Calculated properties

* bismuth iridium niobium sulfide BiIr2NbS8 (space group #31), atomically thin sheet, number of layers: 1: r2SCAN+D3(BJ) mean distance to the closest neighbouring atom 2.417 angstrom, separation of the outermost nuclei along the surface normal 3.203 angstrom, a 3.565 angstrom, lattice parameter b 12.03 angstrom
* zirconium tin selenide ZrSn2Se6, atomically thin sheet: HSE03 electron affinity 5.52 eV
* In3PAs2 (space group #119): DFT-PBEsol elastic stiffness c44 36.89 GPa, ν_VRH 0.295, estimated Vickers hardness (empirical correlation) 4.210 GPa, speed of sound (longitudinal, polycrystalline) 4.244 km/s, speed of sound (shear waves, polycrystal) 2.287 km/s, elastic-constant Debye temperature T_D 252.5 K
* Ag2Mg4Ga2Se3S5 (space group #1): HSE06@PBE calculated energy band gap 2.97 eV
* InAl5 (space group C2/m), (010) surface, 9.1 Å film: DFT (LDA) WF 4.02 eV
* tungsten chromium silicide WCrSi4 (space group #12), (100) surface, 7.7 Å slab: SevenNet-l3i5 (machine-learned potential) surface energy 1.57 J/m²
* SnSSe(110) surface (space group #109), 7.9 Å slab: hybrid DFT (HSE06) calculated energy band gap 1.52 eV [measured: SnSSe (alloy, P-3m1): band gap 1.59 eV (nanostructure, diffuse reflectance)]
* sodium palladium carbide Na2PdC2 (space group #164), (11-20) surface, 4.5 Å slab: PET-OMat-S+D3(BJ) (machine-learned potential) surface energy 0.59 J/m²
* GaAlNP (space group #26): DFT-PBEsol m_e* 0.22 mₑ
* tantalum niobium vanadium nitride Ta4NbVN6 (space group #143): BLYP DOS near E_F (about ±0.4 eV) 0.215 states/eV per atom, E_mix (ref. Ta5VN6 and Nb5VN6, both P-6) -2.893 meV per atom
* t-zirconium oxide(100) surface, 3.6 Å slab: rigid-ion Morse (force field) (remark: doubtful) surface energy 2.16 J/m² [measured: ZrO2 (tetragonal, P42/nmc): mean surface energy 0.9 J/m² (nanostructure, surface enthalpy, nanocrystalline samples, area from XRD crystallite size, oxide melt solution calorimetry)]
* orthorhombic zinc germanium dinitride(010) surface, 16.2 Å slab: DFT-PBE ionization potential 5.98 eV